DFT results

W$_3$NbTa$_2$ (space group R$\bar{3}$m, rhombohedral)
functional: DFT-PBEsol
volume per atom: 17.3 Å^3/atom

CsKRbAu3As2 (space group R3m), 1:1 superlattice
functional: DFT-PBEsol
volume per atom: 28.9 Å^3/atom

LaBr$_2$I (space group P2$_1$/m, monoclinic)
functional: DFT-r2SCAN
volume per atom: 34.3 Å^3/atom

BaKP (space group F$\bar{4}$3m, cubic)
functional: DFT-r2SCAN
volume per atom: 37.2 Å^3/atom

Cr$_2$B (space group I4/mcm, tetragonal)
functional: DFT-HSE06
volume per atom: 9.1 Å^3/atom
measured: volume = 9.67 Å³/atom (diffraction)

ZnSiSb2 (space group I-42d)
functional: DFT-HSE06
volume per atom: 27.5 Å^3/atom

ZnRu$_2$V (space group Fm$\bar{3}$m, cubic)
functional: PET-OMat-S (machine-learned potential)
volume per atom: 13.6 Å^3/atom

V$_4$C$_2$SnGe (space group P$\bar{6}$m2, hexagonal), 1 + 1 superlattice
functional: DFT-r2SCAN
volume per atom: 12.6 Å^3/atom

FeMnNi$_2$ (space group Pmmm, orthorhombic), 3 + 3 superlattice
functional: MEAM (force field)
volume per atom: 11.6 Å^3/atom

chalcopyrite AlCuS$_2$
functional: DFT-PBEsol
volume per atom: 18.1 Å^3/atom
measured: volume = 18.38 Å³/atom (diffraction)

TiSeS (space group R3m, rhombohedral), 2 + 2 superlattice
functional: r²SCAN+rVV10
volume per atom: 20.9 Å^3/atom

Al$_8$Fe$_2$CoMn (space group P4/mmm, tetragonal), 1 + 1 superlattice
functional: DFT-PBEsol
volume per atom: 12.6 Å^3/atom

AgCuPd$_4$Fe$_2$ (space group P4/mmm, tetragonal), 2 + 2 superlattice
functional: DFT-PBEsol
volume per atom: 13.8 Å^3/atom

Sc$_4$SbAsS$_2$ (space group R$\bar{3}$m, rhombohedral), 2 + 2 superlattice
functional: PET-OMat-S (machine-learned potential)
volume per atom: 20.3 Å^3/atom

Rb2Al2AsP (space group P2/c), 2 + 2 superlattice
functional: PET-OMat-S+D3(BJ) (machine-learned potential)
volume per atom: 26.1 Å^3/atom

HgCdTe$_2$ (space group P3m1, trigonal), 1 + 1 superlattice
functional: DFT-r2SCAN
volume per atom: 35.5 Å^3/atom

MgCaRb$_2$Sb$_2$ (space group P$\bar{4}$m2, tetragonal)
functional: PET-OMat-S (machine-learned potential)
volume per atom: 38.1 Å^3/atom

Sr$_2$H$_2$O$_2$ClBr (space group P3m1, trigonal)
functional: DFT-PBEsol
volume per atom: 18.8 Å^3/atom

CoSr$_2$Ge (space group R3m, rhombohedral)
functional: DFT-r2SCAN
volume per atom: 30.8 Å^3/atom

ordered Mg0.75Zn0.25Se0.25S0.25Te0.5 (space group Pm), 2:2 superlattice
functional: r²SCAN+D4
volume per atom: 27.4 Å^3/atom

WZ GaAs
functional: r²SCAN-L
volume per atom: 22.8 Å^3/atom
measured: GaAs (F-43m): volume = 22.59 Å³/atom (diffraction)

Ni$_4$IrNb (space group F$\bar{4}$3m, cubic)
functional: DFT-PBEsol
volume per atom: 11.8 Å^3/atom

MgMnMo2O8 (space group P-1), 2 + 2 superlattice
functional: SevenNet-0 (machine-learned potential)
remark: not the ground state
volume per atom: 11.7 Å^3/atom

SnPd$_4$Ca$_2$GeSi$_2$ (space group P4mm, tetragonal), 1 + 1 superlattice
functional: HISS
volume per atom: 18.9 Å^3/atom

zircon-type ScPO4 (space group I41/amd)
functional: DFT-PBEsol
volume per atom: 10.5 Å^3/atom
measured: volume = 10.43 Å³/atom (diffraction)

In$_4$P$_2$AsSb (space group I$\bar{4}$, tetragonal)
functional: DFT-HSE06
volume per atom: 28.4 Å^3/atom

PtIrCo$_2$Zr$_8$ (space group P42$_1$2, tetragonal), 2 + 2 superlattice
functional: DFT-r2SCAN
volume per atom: 19.4 Å^3/atom

NbS2H (space group R3m)
functional: rev-vdW-DF2
volume per atom: 14.9 Å^3/atom

Zn$_2$Ca$_3$Sr$_3$ (space group Pmmm, orthorhombic), 1 + 1 superlattice
functional: DFT-r2SCAN
volume per atom: 37.5 Å^3/atom

AgRu$_4$MoNbTi (space group P4/mmm, tetragonal), 1 + 1 superlattice
functional: DFT-r2SCAN
volume per atom: 15.1 Å^3/atom

NiCoFe$_2$ (space group Pmmm, orthorhombic)
functional: DFT (LDA)
remark: doubtful
volume per atom: 10.1 Å^3/atom

TiHfGe (space group P4/mbm, tetragonal), 1 + 1 superlattice
functional: DFT-PBEsol
volume per atom: 17.4 Å^3/atom